When PbV3O8 (Cmmm) is calculated with MACE-MPA-0 (machine-learned potential), the V/N is 11.3 Å³ per atom.

When Sn2Cs2Cl3Br3 (P-4m2, no. 115) is calculated with DFT (PBE), the V/N is 38.5 Å³ per atom.

We ran PET-OMat-S (machine-learned potential) on Sn2AlLiP4 (I-4, no. 82) and found that its heat of formation is -0.30 eV/atom.

When wurtzite InN (P63mc, no. 186) is calculated with DFT-LDA, the V/N is 15.4 Å³ per atom. Measurements on it find a volume of 15.39 Å³/atom (diffraction).

When CuAuCs2O2 (C2/m, no. 12) is calculated with HSE06 hybrid DFT, the calculated direct band gap is 2.272 eV.

When gamma′-NiFe3N (-0.75% uniaxial deformation along [110]) is calculated with DFT (PBEsol), the spin polarisation of the electronic states near the Fermi level is -42.41 %, the largest on-site spin moment is 2.276 μB, the strain energy per atom is 0.489 meV atom⁻¹ and the tension-positive uniaxial stress is -1.402 GPa.

When rock-salt TiN (Fm-3m) (+0.75% biaxial strain in the (001) plane) is calculated with DFT (PBE), the V/N is 9.7 Å³ per atom. As measured, unstrained TiN (Fm-3m) has a volume of 9.51 Å³/atom (diffraction).

When WNaO2 (R-3m, no. 166) is calculated with DFT (PBEsol), the V/N is 10.2 Å³ per atom.